First-principles data

When Ca3Tl3SeS2Cl3 (Cm) (+1% uniaxial strain along [100]) is calculated with r²SCAN+rVV10, the total energy per atom referenced to zero strain is 0.375 meV atom⁻¹ and the axial stress under uniaxial loading (tensile positive) is 0.431 GPa.

When LaPt2Al (R-3m) is calculated with GGA-PBEsol, the elastic-constant Debye temperature T_D is 224.0 K.

We ran GGA-PBEsol on VCr3B2 (Fmm2) (-0.8% uniaxial strain along [001]) and found that its electronic density of states near the Fermi level (within about 0.2 eV) is 0.822 states/eV per atom, its total energy per atom referenced to zero strain is 0.845 meV atom⁻¹ and its axial stress under uniaxial loading (tensile positive) is -3.639 GPa.

We ran PBEsol+D3(BJ) on Mg4RbP2As (P4/mmm) (uniaxial [100] strain of +3.6%, laterally clamped) and found that its calculated minimum direct band gap is 1.237 eV.

When L12 TiIr3 (Pm-3m) is calculated with GGA-PBEsol, the average volume per atom is 14.1 Å³/atom. Experimentally, TiIr3 (Pm-3m) has a volume of 14.21 Å³/atom (diffraction).

When Hg2CdS3 (Cc) is calculated with Stillinger-Weber (force field) (remark: without LO-TO splitting), the ω_max(Γ) is 362 cm⁻¹.

We ran HSE06 on Ge5Si3 (Cm) (-1% biaxial strain in the (010) plane) and found that its unit-cell edge length a is 12.96 angstrom, its b is 3.967 angstrom, its cell length c is 6.770 angstrom, its ρ is 4.335 g/cc, its mean nearest-neighbour (NN) spacing is 2.391 angstrom and its minimum distance from Si to its nearest neighbors is 2.378 angstrom.

When BaGaSi (P4/nmm) is calculated with MACE-MPA-0 (machine-learned potential), the average volume per atom is 27.5 Å³/atom.

We ran r²SCAN on SnInCu (P42/mmc) and found that its ρ is 7.689 g/cc, its mean nearest-neighbour (NN) spacing is 2.752 angstrom, its unit-cell edge length a is 4.476 angstrom, its cell length c is 6.406 angstrom and its average distance from the Cu site to its 8 nearest neighbors is 2.752 angstrom.

When Al2LaSi2 (P-3m1) is calculated with HISS, the calculated band gap is 0.00 eV.

When Li2CsAs (R-3m) is calculated with GGA-PBEsol, the enthalpy of formation is -0.59 eV per atom.

We ran GGA-PBEsol on In2C3 (C2/m) (remark: without LO-TO splitting) and found that its ω_max(Γ) is 1746 cm⁻¹.

We ran HSE06 on Ga2AgZr (P4/mmm) (at p = 1.5 GPa) (remark: without LO-TO splitting) and found that its ω_max(Γ) is 226 cm⁻¹.

When InAlP2 (P-4m2) (-3% biaxial strain in the (100) plane) is calculated with rMGGAC, the calculated minimum direct band gap is 1.601 eV. In the lab, Al0.5In0.5P (alloy, F-43m) shows a smallest direct gap of 2.61 eV (film, 6e+17 carriers per cm³, p-type cladding layer in laser structure, photoreflectance).

We ran r²SCAN on VZr2HfN4 (Pmmm) (in the unit cell of HfZr2NbN4) and found that its electronic density of states near the Fermi level (within about 0.2 eV) is 0.226 states/eV per atom, its spin polarization near the Fermi level is -18.86 % and its maximum local spin moment is 2.131 Bohr magnetons.

When Al3PSb2 (I-4m2) (-0.5% biaxial strain in the (110) plane) is calculated with r²SCAN, the total energy per atom referenced to zero strain is 0.415 meV atom⁻¹ and the average in-plane stress (σ_xx + σ_yy)/2 (tensile > 0) is -0.518 GPa.

When InAgZr2 (P4/mmm) is calculated with GGA-PBEsol, the directionally averaged resistivity–mean free path product is 12.50 10⁻¹⁶ Ω m², the ρ_0λ within the basal plane is 10.06 10⁻¹⁶ Ω m², the ρλ figure of merit for c-axis transport is 24.28 10⁻¹⁶ Ω m², the Hill-averaged Poisson ratio is 0.317, the polycrystalline longitudinal sound velocity is 4.558 km s⁻¹ and the shear sound speed (polycrystalline) is 2.360 km s⁻¹.

We ran MS-PBEl on La2Y2PSbBi2 (P2/m) (+2.4% biaxial strain in the (100) plane, other dimensions held) and found that its electronic density of states near the Fermi level (within about 0.2 eV) is 0.138 states/eV per atom.

When Si3GeSn2 (I-4m2) is calculated with r²SCAN+SOC (remark: doubtful: it includes the strain energy of another functional's geometry), the enthalpy of formation is 0.15 eV per atom.

When AgTiSc (P4/nmm) is calculated with GGA-PBEsol, the lowest optical-branch frequency at the BZ center (negative for an imaginary mode) is 76.85 cm⁻¹, the phonon-limited basal-plane resistivity at 300 K is 36.66 uOhm cm, the c-axis resistivity due to electron-phonon scattering at 300 K is 61.82 uOhm cm, the λ_ep is 0.503 and the electronic MFP λ_e (T = 300 K) is 3.497 nm.

We ran GGA-PBEsol on Zn2MgSeTe2 (Imm2) and found that its average volume per atom is 27.5 Å³/atom.

When NiAsSe (Pmn21) is calculated with r²SCAN+rVV10, the electronic density of states near the Fermi level (within about 0.2 eV) is 0.544 states/eV per atom.

We ran HSE06 on AlGaAs2 (P3m1) and found that its calculated band gap is 1.60 eV.

We ran TASK on Cu2AgSbTe4 (I-42m) and found that its electronic density of states near the Fermi level (within about 0.2 eV) is 0.130 states/eV per atom.

When CsClF6 (R-3) ((0001) in-plane biaxial strain of -0.8%) is calculated with GGA-PBEsol, the average volume per atom is 17.4 Å³/atom.

When SnZnLi (F-43m) is calculated with r²SCAN, the calculated band gap is 0.00 eV.

When SrBaK2I6 (R3) ((0001) in-plane biaxial strain of -1%) is calculated with r²SCAN0, the calculated band gap is 6.16 eV.

We ran SevenNet-l3i5 (machine-learned potential) on VTa4N5 (P-6m2) and found that its enthalpy of formation is -1.08 eV per atom.

When Ca3SrP2 (R-3m) is calculated with rVV10, the bulk modulus B_0 is 20 GPa.

We ran r²SCAN on Al4RhNiPt2Ir4 (I4mm) and found that its enthalpy of formation is -0.60 eV per atom.

We ran r²SCAN on Ca4Bi2O (I4/mmm) (+6.75% shear strain between [001] and [110]) and found that its calculated minimum direct band gap is 1.412 eV.

When BAl3SbAs3 (P3m1) is calculated with r²SCAN (remark: without LO-TO splitting), the ω_max(Γ) is 590 cm⁻¹.